Calculated properties

When Al2AsP in P-4m2 (-1.5% uniaxial strain along [110], other dimensions held) is calculated with MACE-MPA-0 (machine-learned potential), the energy relative to the unstrained structure is 1.913 meV per atom and the uniaxial stress (tension positive) is -1.868 GPa.
We ran MACE-MPA-0 (machine-learned potential) on orthorhombic PbSrHfSnO6 in Pmmm (at p = 3 GPa) (remark: without LO-TO splitting) and found that its highest phonon wavenumber at q = 0 (without LO–TO splitting) is 789 cm^-1.
We ran SevenNet-0 (machine-learned potential) on cubic TiTaRu2 in Fm-3m (at p = 6 GPa) and found that its lowest optical-branch frequency at the BZ center (negative for an imaginary mode) is 84.94 cm^-1.
We ran PBE on monoclinic ordered KNaSi0.25Ge0.75As2 in C2 (-3.6% (001) biaxial strain, out-of-plane dimension fixed) and found that its electron band mass is 1.08 m_0.
We ran HSE06 on hexagonal MoCrS4 in P-6m2 and found that its computed VBM–CBM gap is 0.56 eV.
When orthorhombic Zr3GeO8 in Amm2 is calculated with MACE-MPA-0+D3(BJ) (machine-learned potential), the lowest optical-branch frequency at the BZ center (negative for an imaginary mode) is -36.95 cm^-1.
When orthorhombic NbW2ReS8 in Pmm2 is calculated with GW (G0W0 from PBE), the computed VBM–CBM gap is 1.10 eV.
When trigonal InGa3Al2N6 in P3m1 (+1.2% isotropic strain within the (0001) plane) is calculated with HSE06@PBE, the computed minimum direct band gap is 2.003 eV.
We ran r2SCAN on fluorite-type TiH2 and found that its DOS within ~0.2 eV of EF is 0.557 states/eV per atom and its ⟨vF⟩ is 1.970 10⁵ m/s.
When monoclinic ordered Sn0.5Ge0.5S in Cm is calculated with revPBE, the electron band mass is 0.26 m_0.
We ran PBEsol on a sheet of PtSe2 (-1% biaxial strain in its plane) and found that its computed minimum direct band gap is 1.524 eV.
When monoclinic YScHf2O7 in C2 is calculated with optB88-vdW, the computed VBM–CBM gap is 4.58 eV.
We ran PBE on In4GaAlN6 in Cm (+1% uniaxial strain along [001]) and found that its computed minimum direct band gap is 0.387 eV.
When rock-salt KCl in Fm-3m is calculated with PET-OMAD-S (machine-learned potential), the formation energy is -1.99 eV per atom. In the lab, it shows a formation enthalpy of -436.75 kJ/mol (298.15 K).
We ran r2SCAN on hexagonal TaCr5N6 in P-6m2 (-3% isotropic strain within the (0001) plane) and found that its DOS within ~0.4 eV of EF is 0.584 states/eV per atom.
We ran SevenNet-0 (machine-learned potential) on Sr2HfTiO6 in Pmm2 (remark: without LO-TO splitting) and found that its highest phonon wavenumber at q = 0 (without LO–TO splitting) is 744 cm^-1.
We ran PET-OMat-S (machine-learned potential) on In2GaAlSbAs3 in Cm (-1.5% uniaxial strain along [100]) and found that its energy relative to the unstrained structure is 1.733 meV per atom and its uniaxial stress (tension positive) is -1.309 GPa.
We ran PBEsol on tetragonal Ba3Mo2O7 in I4/mmm (-3% (110) biaxial strain, out-of-plane dimension fixed) and found that its mean NN distance is 2.132 angstrom, its minimum first-shell distance around Mo is 1.949 angstrom and its d_max from Mo to its first coordination shell is 2.002 angstrom.
When tetragonal CsAuI3 in I4/mmm (+2.4% biaxial strain in the (100) plane) is calculated with MACE-MPA-0+D3(BJ) (machine-learned potential), the atomic volume is 42.9 Å³ per atom. When unstrained CsAuI3 (I4/mmm) is measured, the volume is 41.49 Å³/atom (297 K, diffraction).
When tetragonal ordered Sc0.25Ga0.25Al0.5N in P-42m is calculated with SevenNet-0+D3(BJ) (machine-learned potential), the modulus of rigidity (Hill average) is 72.51 GPa, the Hill Young's modulus EH is 192.2 GPa, the C11 is 234.1 GPa, the C12 is 155.1 GPa, the C13 is 156.0 GPa and the C33 is 244.8 GPa.
When cubic GaN (+2.4% (001) biaxial strain, out-of-plane dimension fixed) is calculated with GW (G0W0 from PBE), the computed minimum direct band gap is 2.448 eV. In the lab, unstrained GaN (cubic, F-43m) shows a band gap of 3.3 eV.
When cubic NiWMoAl in F-43m is calculated with PBE, the DOS within ~0.2 eV of EF is 0.850 states/eV per atom, the ⟨vF⟩ is 3.009 10⁵ m/s, the modulus of rigidity (Hill average) is 46.63 GPa, the Hill Young's modulus EH is 130.1 GPa, the C11 is 235.8 GPa and the C12 is 190.8 GPa.
We ran PBE on monoclinic WPbSi2O8 in Pm and found that its atomic volume is 11.7 Å³ per atom.
When tetragonal CaMnFeP2 in I-4m2 is calculated with PBEsol, the DOS within ~0.2 eV of EF is 0.852 states/eV per atom.
We ran PBEsol on trigonal Al3P2As in P3m1 and found that its hole eff. mass (directional harmonic avg.) is 0.310 m_0, its modulus of rigidity (Hill average) is 43.60 GPa, its Hill Young's modulus EH is 111.0 GPa, its C11 is 148.5 GPa and its C12 is 52.95 GPa.
When MgTiCo6C2 in P4/mmm (-1% uniaxial strain along [100]) is calculated with r2SCAN, the energy relative to the unstrained structure is 1.205 meV per atom and the uniaxial stress (tension positive) is -3.743 GPa.
We ran r2SCAN on SrRu2As2 in I4/mmm and found that its lowest optical-branch frequency at the BZ center (negative for an imaginary mode) is 92.80 cm^-1.
When PdNiGe2 in Pmn21 (+2% uniaxial strain along [001]) is calculated with PBE, the DOS within ~0.2 eV of EF is 0.324 states/eV per atom.
When PtTe2 in P-3m1 is calculated with vdW-DF-C09, the atomic volume is 25.0 Å³ per atom. In the lab, it shows a volume of 24.43 Å³/atom (diffraction).
When rhombohedral YLu2AlN4 in R3m is calculated with SevenNet-l3i5 (machine-learned potential), the formation energy is -1.57 eV per atom.
When GeSb2Te4 in I-4m2 is calculated with PBEsol, the atomic volume is 30.7 Å³ per atom.
We ran PBEsol on shandite-type Ni3Sn2S2 in R-3m (at p = 5 GPa) and found that its atomic volume is 15.0 Å³ per atom. Measurements on Ni3Sn2S2 (R-3m) at ambient pressure find a volume of 16.25 Å³/atom (diffraction).